First-principles data

compound & symmetry & theory & mean atomic volume [Å^3/atom] & experimental value \\
\hline
MgO8Sn6Zn & P1 & DFT-PBEsol & 17.1 & - \\
Al3GaAs4 & Cm & PBEsol+D3 & 22.9 & - \\
AlInGa6Sb8 & F-43m & DFT-PBE & 30.7 & - \\
GeNi2Si & P2_1 & DFT (LDA) & 11.6 & - \\
GeSb2S2Te2 & R3m & DFT (LDA) & 25.0 & - \\
S6Ta2W & Cm & PBE+D3(BJ) & 18.1 & - \\
Cd8S5Se3Te4Zn4 & P1 & DFT-PBEsol & 26.4 & - \\
rutile titanium dioxide & - & DFT-PBE & 10.7 & volume 10.38 Å³/atom (diffraction) \\
BiO7SbSn2 & Imma & DFT-PBE & 13.9 & - \\
Ge2IrNiPd2 & P-4m2 & DFT-PBE & 14.9 & - \\
Ge4Te3S & Pm-3m & PET-MAD-S 1.6 (machine-learned potential) & 25.1 & - \\
AlInN5Sc3 & Cm & PET-MAD-S 1.6 (machine-learned potential) & 11.0 & - \\